formula & symmetry & functional & remark & highest zone-center phonon frequency [cm-1] & expt. \\
\hline
Fe3H22Mg4Yb4 & P-43m & DFT-r2SCAN & has imaginary modes; without LO-TO splitting & 1888 & - \\
NiAlCrO4 & P4122 & r2SCAN+U & without LO-TO splitting & 758 & - \\
LaB3O6 & P21/c & DFT-r2SCAN & without LO-TO splitting & 1220 & - \\
MnF2 & P42/nmc & r2SCAN+U & has imaginary modes; without LO-TO splitting & 414 & MnF2 (P42/mnm): highest zone-centre phonon = 476 cm⁻¹ (polarized Raman scattering at room temperature) \\
SrZn2Ti2O7 & Imm2 & DFT-r2SCAN & without LO-TO splitting & 747 & - \\
LaRuSi2 & P21/m & DFT-r2SCAN & without LO-TO splitting & 400 & - \\
ordered Mg0.2Cd0.8Se & I-4 & r2SCAN+rVV10 & without LO-TO splitting & 282 & - \\
SrGaAsO & P63mc & DFT-r2SCAN & without LO-TO splitting & 645 & - \\
Ag2CdP2S6 & C2/c & r2SCAN+rVV10 & without LO-TO splitting & 553 & - \\
F6FeK3 & Fm-3m & r2SCAN+U & has imaginary modes; without LO-TO splitting & 553 & - \\
BiCr2O8Sb & Cmmm & r2SCAN+U & without LO-TO splitting & 745 & - \\
CrMg14O16V & Pmmm & r2SCAN+U & has imaginary modes; without LO-TO splitting & 644 & - \\
Cs2UO2Cl4 & C2/m & r2SCAN+rVV10 & without LO-TO splitting & 906 & highest zone-centre phonon = 922 cm⁻¹ (infrared spectroscopy) \\
Ca2FeO6Sb & P21/c & r2SCAN+U & without LO-TO splitting & 731 & - \\
epsilon-NNb & - & DFT-r2SCAN & has imaginary modes; without LO-TO splitting & 533 & - \\
Au3Ba3O & C2/m & DFT-r2SCAN & without LO-TO splitting & 355 & - \\
sodalite-type BGa3Ge3H4Na4O12 & - & DFT-r2SCAN & without LO-TO splitting & 2390 & - \\
GeO & P212121 & DFT-r2SCAN & without LO-TO splitting & 661 & - \\
Ru2Si2Y & I4/mmm & DFT-r2SCAN & without LO-TO splitting & 400 & - \\
As3LaZn3 & Pnma & DFT-r2SCAN & without LO-TO splitting & 233 & - \\
rhombohedral AlLaO3 & - & DFT-r2SCAN & without LO-TO splitting & 767 & - \\
Bi2Ge3Te6 & R3m & r2SCAN+rVV10 & without LO-TO splitting & 188 & - \\
B2BaF2O6Zn3 & P-3 & DFT-r2SCAN & without LO-TO splitting & 1248 & - \\
AgMgSe4Zn2 & I-42m & r2SCAN+rVV10 & without LO-TO splitting & 296 & - \\
GaMoO6Sn & P42nm & r2SCAN+U & without LO-TO splitting & 808 & - \\
GaS3Sb & Pnma & r2SCAN+rVV10 & without LO-TO splitting & 405 & - \\
O5Ta2 & C2/m & DFT-r2SCAN & without LO-TO splitting & 861 & - \\
Ca2IN & P63/mmc & DFT-r2SCAN & without LO-TO splitting & 470 & - \\
CuO8Pt3 & R-3m & r2SCAN+rVV10 & without LO-TO splitting & 618 & - \\
GeMoO6Sn & P42nm & DFT-r2SCAN & without LO-TO splitting & 779 & - \\
Ba8FeNb6O24 & C2/m & r2SCAN+U & has imaginary modes; without LO-TO splitting & 851 & - \\
Ca3Al2O6 & I4/mmm & DFT-r2SCAN & without LO-TO splitting & 779 & - \\